| compound | symmetry | method | result | observed |
|---|---|---|---|---|
| GeN2H2 | #122 | r²SCAN | calculated density 3.22 g cm⁻³; energy above the convex hull of competing phases 10 meV atom⁻¹; atomization energy per atom 3.87 eV/atom | - |
| Na3TaO4 | #13 | HSE | calculated bandgap energy 6.32 eV | - |
| AuBO2 | #155 | GGA-PBE | calculated bandgap energy 2.75 eV | - |
| Mn2TaMoO6 | #146 | r2SCAN+U | net magnetic moment μ 0.70 μ_B/atom | - |
| LaOI | #129 | HSE | calculated bandgap energy 4.70 eV | band gap = 4.82 eV (powder, diffuse reflectance) |
| rock-salt CaO | #225 | r²SCAN | compression modulus 117 GPa | bulk modulus = 112.5 GPa (rock salt, 298 K, adiabatic, from single-crystal elastic constants, ultrasonic pulse) |
| Y4NiPt3 | #6 | r²SCAN | G 31 GPa; E 84 GPa | - |
| Rb3AgO2 | #72 | r²SCAN | volume 23.9 Å^3/atom | Rb3AgO2 (P212121): volume = 24.55 Å³/atom (diffraction) |
| zircon (ZrSiO4) | - | r2SCAN+D4 | volume 10.9 Å^3/atom | volume = 10.88 Å³/atom (diffraction) |
| Y4Ag4O9 | #6 | r²SCAN | calculated density 5.86 g cm⁻³; energy above the convex hull of competing phases 55 meV atom⁻¹; atomization energy per atom 5.44 eV/atom | - |
| KAlSiO4 | #166 | r2SCAN+rVV10 | formation energy from the elements -3.04 eV/atom | K2Al2Si2O8 (phase not stated): formation enthalpy = -4217.1 kJ/mol (298 K) |
| NaAlO2 | #227 | DD-r2SCANH | calculated bandgap energy 8.73 eV | - |